Calculated properties

PET-OMat-S+D3(BJ) (machine-learned potential) predicts that the Hf_Zr defect in orthorhombic SZO (Imma) (site fraction 1/6) has a ΔE_sub of -0.47 eV.
PBE+D3(BJ) predicts that a two-dimensional structure of hexagonal MoPBr (P63mc) (layer number N = 1) has a ΔEf of -0.13 eV atom⁻¹.
revPBE gives the F_O defect (4-fold site) in rhombohedral Sc2ZnGeO6 (R3) (16.7% F substitution) (remark: doubtful: the moment doesn't fit the electron count, so bands are partly filled on this k-mesh) a total spin moment ms of the cell of 0.679 Bohr magnetons and a maximum local spin moment of 0.159 Bohr magnetons.
rev-vdW-DF2 predicts that the (11-20) facet of WC-type tantalum nitride (slab thickness = 8.8 Å) has a WF of 4.66 eV. In experiments on TaN (phase not stated), the work function is 4.3 eV (film, approximate, gate metal).
DFT-LDA gives a sheet of Ta4Te5S3 (remark: doubtful) a WF of 5.21 eV.
rev-vdW-DF2 gives the Mo_S (q = 0) defect in hexagonal MoSSe (P-6m2) (pure-element reservoirs, 24-atom supercell) a defect formation enthalpy ΔHf of 5.25 eV.
DFT (PBEsol) predicts that orthorhombic SnPbGe2 (Pmm2) has a density of states N(E) averaged over approximately EF ± 0.4 eV of 0.217 states/eV per atom.
rSCAN predicts that PbCl2-type calcium fluoride has a theoretical widest DOS gap near the Fermi level EF of 8.183 eV and a theoretical highest occupied to lowest unoccupied eigenvalue gap of 8.183 eV. In experiments on CaF2 (Fm-3m), the band gap is 12.1 eV.
DFT-LDA gives a two-dimensional structure of rhombohedral Ga3P3H2 (R3m) (2 ML) (remark: doubtful) an electron affinity χ of 2.46 eV.
SCAN gives the (010) surface of InGaN2 (Cm) (6.7 Å film) an E_vac − E_VBM of 5.71 eV.
SevenNet-l3i5 (machine-learned potential) gives a two-dimensional structure of tetragonal ordered FeS0.5Se0.5 (P4mm) (layer number N = 1) (remark: doubtful: it includes the strain energy of another functional's geometry) a ΔEf of -0.37 eV atom⁻¹.
MACE-MPA-0 (machine-learned potential) predicts that a neutral Sn vacancy in anatase-type SnO2 (I41/amd) (30-atom cell, O-rich) has a defect formation enthalpy ΔHf of 5.36 eV.
SCAN predicts that tetragonal ordered Hf2.5Ti0.5CrN4 (I4/mmm) (remark: doubtful: it includes the strain energy of another functional's geometry) has an E_mix (ref. Ti3CrN4 and Hf3CrN4, both P4/mmm) of 98.56 meV per atom.
DFT (PBE) predicts that the (11-20) facet of rhombohedral NaAgClBr (R3m) (slab thickness = 8.3 Å) has an E_vac − E_VBM of 5.72 eV.
TPSS gives monoclinic YAlSc4In2N8 (C2/m) (remark: doubtful: it includes the strain energy of another functional's geometry) an E_mix (ref. YSc2InN4 and AlSc2InN4, both P2/m) of 29.03 meV per atom.
PET-OMat-S (machine-learned potential) gives tetragonal CsTl3Sn2Cl12 (P-4m2) a frequency of the highest optical mode at Γ in the computed cell of 293.0 cm⁻¹ and an E_mix (ref. Tl2SnCl6 and Cs2SnCl6, both Fm-3m) of 2.641 meV per atom.
MACE-MPA-0 (machine-learned potential) predicts that the (11-20) facet of hexagonal ordered NiSb0.5As0.5 (P-6m2) (slab thickness = 5.6 Å) has a surface energy per unit area of 0.91 J/m^2.
DFT (PBE) gives the Zn_In defect in tetragonal ordered Sc0.8In0.2N (I4/mmm) (site fraction 1/5) a cell parameter a of 3.204 Å, a unit cell dimension c of 22.92 Å, a mean distance between the dopant and its 6 nearest neighbours of 2.295 Å and a relative change in mean atomic volume of -0.819 %.
PBE+D3 predicts that a neutral H interstitial in zinc-blende ZnSe (F-43m) (32-atom cell) has a total spin moment ms of the cell of 0.926 Bohr magnetons and a maximum local spin moment of 0.223 Bohr magnetons.
DFT-LDA predicts that the (11-20) facet of rhombohedral ordered Ga0.5Al0.5P0.5Sb0.5 (R3m) (slab thickness = 6.2 Å) has a theoretical direct band gap of 0.230 eV.
revPBE gives the P_C defect (next to 3 Hf and 3 Zr) in trigonal Hf2ZrC3 (P-3m1) (site fraction 1/12) (remark: doubtful: it includes the strain energy of another functional's geometry) a ΔE_sub of 0.43 eV.
DFT-LDA predicts that a (111) thin film of titanium hydride (around 10 Å in thickness) has a density of states N(E) averaged over approximately EF ± 0.2 eV of 0.769 states/eV per atom.
EAM (force field) gives body-centered cubic gold a V/N of 16.7 Å³/atom. In experiments on Au (Fm-3m), the volume is 16.96 Å³/atom (diffraction).
PBE+D3 gives the (11-20) facet of trigonal SrAl2Si2 (P-3m1) (slab thickness = 12.5 Å) an electron affinity χ of 3.43 eV.